Simulation summary

formula	symmetry	case	measured	theory	remark	vacuum work function [eV]
PdZnMg2	Fm-3m, cubic	(110)-oriented surface, 6.9 Å thick layer	-	DFT (PBE)	-	3.94
NiCoBaAs2	I-4m2, tetragonal	(100)-oriented surface, 4.0 Å thick layer	-	DFT (PBEsol)	-	4.33
Ta2NbP3	Amm2	(010) surface, 9.9 Å film	-	r2SCAN meta-GGA	doubtful: the cells may differ in a second way, such as a distortion that only some of them made, so their differences needn't come from the stated change	4.22
TiHfSi2	Pmc21, orthorhombic	(010)-oriented surface, 5.1 Å thick layer	-	DFT (PBEsol)	-	4.18
CoNiSi4	R-3m	(11-20) surface, 3.8 Å film	-	DFT (PBEsol)	-	4.73
GaTi2	P63/mmc, hexagonal	(10-10)-oriented surface, 3.9 Å thick layer	-	DFT (PBEsol)	-	4.02
Ag2NiSn	-	(100) film, about 9 Å thick (on the ordered crystal's own axes), with Au for the outermost Ni	-	DFT (PBE)	-	4.65
Rh	-	(111)-oriented film, roughly 11 Å in thickness, outermost Rh sites occupied by Ir	-	DFT-LDA	-	5.92
graphite (C)	P63/mmc	sheet, 5 layers	C (graphene, P63/mmc): work function = 4.6 eV (monolayer)	r2SCAN meta-GGA	-	4.35
MoN	P63/mmc, hexagonal	(10-10)-oriented surface, 7.4 Å thick layer	MoN (phase not stated): work function = 5.33 eV (capacitor top electrode material)	DFT (PBEsol)	-	4.81
ZrHf5N6	C2/m, monoclinic	(100)-oriented surface, 20.3 Å thick layer	-	r2SCAN meta-GGA	-	2.13
MoAs2	C2/m, monoclinic	(100)-oriented surface, 15.8 Å thick layer	-	DFT-LDA	-	4.74
TaW2Mo	Cmm2	(010) surface, 4.5 Å film	-	r2SCAN meta-GGA	-	4.64
TaAs	I41md, tetragonal	(110)-oriented surface, 6.1 Å thick layer	-	DFT (PBE)	-	4.14
orthorhombic PtSi	-	(100)-oriented surface, 16.8 Å thick layer	PtSi (Pnma): work function = 4.97 eV	DFT (PBEsol)	-	5.08
B1 LaTe	-	(110)-oriented surface, 6.8 Å thick layer	-	DFT (PBEsol)	-	2.75